Calculated properties

wurtzite BN, [11-20], [0001] shear strain component = +2.25% | DFT-PBEsol | computed smallest direct gap 8.163 eV; vs experiment: BN (hexagonal (h-BN), P63/mmc): smallest direct gap 6.4 eV (film, 300 K, photocurrent spectroscopy)
InAlSb2 (P3m1) | RPBE | computed smallest direct gap 0.575 eV
K3Sb (P63/mmc) | GW (G₀W₀@PBE) | computed smallest direct gap 0.832 eV; vs experiment: band gap 1.1 eV (α)
SrS (Fm-3m), at the lattice parameters of CaS | PBE0 | computed smallest direct gap 4.103 eV; vs experiment: unstrained SrS (phase not stated): smallest direct gap 4.83 eV (2 K, at X)
GeSiC2 (P-6m2), -1% [1-100] uniaxial strain | DFT-HSE06 | computed smallest direct gap 2.341 eV
CaC2 (I4/mmm) | HSE06@PBE | computed smallest direct gap 3.656 eV
KI (Fm-3m), at 2 GPa | HSE06@PBE | computed smallest direct gap 5.240 eV; vs experiment: KI (rocksalt, Fm-3m) at ambient pressure: band gap 6.0 eV
ZnO, (0001)-plane biaxial strain: +1.6% | PBE0@PBE | computed smallest direct gap 3.284 eV; vs experiment: unstrained ZnO (wurtzite, P63mc): band gap 3.2 eV
2H-CuGaO2 (P63/mmc) | DFT-HSE06 | computed smallest direct gap 3.841 eV; vs experiment: CuGaO2 (Pna21): band gap 1.47 eV (powder, diffuse reflectance absorption edge)
B1 CaS, (001)-plane biaxial strain: +1.5% | PBE0 | computed smallest direct gap 5.228 eV; vs experiment: unstrained CaS (NaCl structure, Fm-3m): smallest direct gap 5.34 eV (2 K, at X)
Al2BAs3 (I-4m2), -1.5% biaxial strain in the (110) plane, other dimensions held | DFT-PBEsol | computed smallest direct gap 0.743 eV
rock-salt NaBr (Fm-3m), P = 1.5 GPa | GW (G₀W₀@PBE) | computed smallest direct gap 6.771 eV; vs experiment: NaBr (NaCl structure, Fm-3m) at ambient pressure: band gap 7.5 eV
BeTe (F-43m), +3.6% biaxial strain in the (110) plane, other dimensions held | HSEsol | computed smallest direct gap 3.810 eV; vs experiment: unstrained BeTe (F-43m): smallest direct gap 4.1 eV (298 K)
zinc-blende SiC | GW (G₀W₀@LDA) | computed smallest direct gap 5.681 eV; vs experiment: smallest direct gap 6.0 eV (cubic, 300 K)
Cd3STe2 (I-4m2) | PBE0@PBE | computed smallest direct gap 2.036 eV
Na2Te (Fm-3m), -3% [001] uniaxial strain | DFT-r2SCAN | computed smallest direct gap 2.697 eV
LiF, (111)-plane biaxial strain: -2% | PBEsol0 | computed smallest direct gap 12.36 eV; vs experiment: unstrained LiF (Fm-3m): band gap 14.2 eV
Cd2SSe (P3m1) | GW (G₀W₀@PBE) | computed smallest direct gap 1.524 eV
wurtzite MgSe (P63mc) | B3LYP | computed smallest direct gap 4.094 eV; vs experiment: MgSe (zinc blende, F-43m): band gap 4.05 eV (300 K)
MgZnSSe (Pmm2), (010)-plane biaxial strain: +0.8% | DFT-PBEsol | computed smallest direct gap 1.960 eV
TiCoAs (F-43m), at the lattice parameters of TiCoSb | DFT-r2SCAN | computed smallest direct gap 1.812 eV
ScGaN2 (P3m1), at the lattice parameters of ScInN2 | GW (G₀W₀@PBE) | computed smallest direct gap 1.968 eV
KYS2 (R-3m) | HSE06@PBE | computed smallest direct gap 4.129 eV
B3 BeSe, -2.25% (001) biaxial strain, out-of-plane dimension fixed | GW (G₀W₀@PBE) | computed smallest direct gap 6.055 eV; vs experiment: unstrained BeSe (zincblende, F-43m): smallest direct gap 5.5 eV (direct gap at zone centre)